Simulation summary

formula	space group	method	remark	result	measured
Al₃AgAs₂Te₂	P4̄m2	the study of doping limits (r2SCAN, against HSE06's band edges)	-	n-type doping limit below the conduction band minimum 0.96 eV; E_F − E_V at the p-type doping limit -0.22 eV	-
PX-phase PTO	-	a search for surface states (r2SCAN)	-	theoretical extent of unoccupied surface states into the band gap 0.09 eV; theoretical intrusion of filled surface bands into the bulk gap 0.00 eV; theoretical energy range of the band gap covered by surface states 0.09 eV	-
YBi2O4Cl	P4/mmm	HSE06	-	theoretical minimum direct energy gap 2.78 eV; theoretical E_g^SOC 2.20 eV	band gap 2.5 eV (powder, diffuse reflectance)
BiPdCa	Pnma	r2SCAN	-	magnetic moment 0.00 μ_B/atom	-
AsN	P213	r2SCAN+rVV10	-	magnetic moment 0.00 μ_B/atom	-
GaCdAgTe₃(100) surface	Cm	r2SCAN	may be polar	γ_surf 0.31 J/m²	-
CaAg5In	I-4m2	r2SCAN	-	ρ 8.16 g/cm3; decomposition energy ΔE_d (compound minus competing phases) 5 meV atom⁻¹; cohesive energy 2.88 eV/atom; DOS at the Fermi level 0.41 per eV per atom	-
Y2InAl2	Cmmm	r2SCAN	-	bulk modulus K 70 GPa	-